DFT results

compound, space group, system, method, remark, result, experiment
CuAgGa₂Br₈ (copper silver gallium bromide), C2, at 6 GPa, DFT (r2SCAN), -, theoretical energy band gap 2.3 eV, -
Sc₂GeSb₂Te₇, P3̄m1, -, rVV10, -, formation energy per atom -0.5 eV atom⁻¹, -
intermetallic Pd₂In₃, P3̄m1, "+2.4% uniaxial strain along [0001], other dimensions held", BLYP, -, DOS near EF (about ±0.2 eV) 0.299 states/eV per atom; axial stress under uniaxial loading (tensile positive) 2.252 GPa, -
BeCd2O3, Imm2, -0.8% biaxial strain in the (001) plane, DFT (PBEsol), without LO-TO splitting, top zone-centre optical mode 751 cm⁻¹, -
intermetallic MnPt₅, Cmmm, -, PET-OMat-S (machine-learned potential), -, K0 191 GPa, -
wurtzite InN, P63mc, -, DFT (LDA), -, volume per atom 15 A^3/atom, volume 15.39 Å³/atom (diffraction)
CsHS₃, P2₁, -, BEEF-vdW, -, volume per atom 31 A^3/atom, -
CdSiN₂, I4̄2d, at 5 GPa, DFT (PBEsol), without LO-TO splitting, top zone-centre optical mode 922 cm⁻¹, -
YPdAs (yttrium palladium arsenide), P6̄m2, -, DFT (PBEsol), -, formation energy per atom -1.2 eV atom⁻¹, -
Zn₂Cd₄SeTe₅, P3m1, -, Stillinger-Weber (force field), without LO-TO splitting, top zone-centre optical mode 286 cm⁻¹, -
SrRuGe₃ (strontium ruthenium germanide), I4mm, -, PET-OMat-S (machine-learned potential), -, K0 73 GPa, -
BaNi3Ag2, P6/mmm, on the lattice of BaPt3Ag2, TM, -, magnetic moment 0.1 μ_B/atom, -
NiGe, P4/nmm, -, DFT (PBEsol), -, formation energy per atom -0.3 eV atom⁻¹, -
In₂C₃N₆, C2/m, on the lattice of Y2C3N6, DFT (PBEsol), -, lowest zone-center optical phonon frequency (negative if imaginary) -145.2 cm⁻¹, -
intermetallic Hf₈AlPb₃, P422, -, hybrid DFT (HSE06), doubtful, ΔH_mix relative to Hf₂Pb (I4/mcm) and Hf₂Al (I4/mcm) -38.62 meV/atom, -
Ca₂Sc₂O₅ (calcium scandium oxide), C2/m, -, MACE-MPA-0 (machine-learned potential), -, volume per atom 13 A^3/atom, -
intermetallic WRu₂Cu, Pmmm, -, DFT (PBEsol), without LO-TO splitting, top zone-centre optical mode 240 cm⁻¹, -
nickel metasilicate, R3̄, -2.25% uniaxial strain along [0001], DD-RSH-CAM, -, theoretical energy band gap 7.9 eV, -
In₂GaAlAs₄ (indium gallium aluminum arsenide), I4̄, -, r²SCAN0, -, theoretical energy band gap 2.0 eV, -
Nb₂W₃C₂N₃, P3m1, -, vdW-DF3-opt2, -, volume per atom 11 A^3/atom, -
GaCl2I, P-1, -, MACE-MPA-0+D3(BJ) (machine-learned potential), -, lowest zone-center optical phonon frequency (negative if imaginary) 34.36 cm⁻¹, -
Fe₃As₂ (iron arsenide), P3̄m1, on the lattice of Ru3As2, hybrid DFT (HSE06), -, theoretical energy band gap 0.0 eV, -
intermetallic Ta₂WMo, P4mm, -, HSEsol, -, DOS near EF (about ±0.2 eV) 0.485 states/eV per atom; average electron speed at the Fermi level 8.292 10⁵ m/s, -
LiCd₂AlS₄ (lithium cadmium aluminum sulfide), I4̄2m, -, PET-OMat-S+D3(BJ) (machine-learned potential), -, volume per atom 22 A^3/atom, -
intermetallic Be₅Pt, F4̄3m, -3.6% biaxial strain in the (001) plane, MS0, -, volume per atom 8 A^3/atom, -
Pb₃CdTe₄ (lead cadmium telluride), Pmmm, -, hybrid DFT (HSE06), -, formation energy per atom -0.4 eV atom⁻¹, -
Fr2NaGaClF5, I4mm, -, N12, -, electron effective mass 0.47 m_0, -
AgCuAl2Te4, I-42m, -, PBEsol+D3(BJ), -, volume per atom 27 A^3/atom, -
K₃GeSe₃, C2/m, "-3.6% biaxial strain in the (010) plane, other dimensions held", DFT (PBEsol), -, mean in-plane stress (negative in compression) -2.263 GPa, -
Ca₃Al₂As₄ (calcium aluminum arsenide), C2/c, -2.4% biaxial strain in the (010) plane, hybrid DFT (HSE06), -, unit-cell edge length a 12.69 angstrom; b-axis lattice constant 10.25 angstrom; c lattice constant 6.477 angstrom; density ρ 3.737 g cm⁻³; mean distance to the closest neighbouring atom 2.585 angstrom; shortest bond length from Ca to its first coordination sphere 2.835 angstrom, "unstrained Ca3Al2As4 (C2/c): density 3.71 g/cm³ (X-ray density, X-ray diffraction)"
YNi₄Si (yttrium nickel silicide), Cmmm, -, DFT (r2SCAN), -, formation energy per atom -0.6 eV atom⁻¹, -
Ba₄Co₂Ag₂CN, I4/mmm, -, DFT (r2SCAN), -, volume per atom 24 A^3/atom, -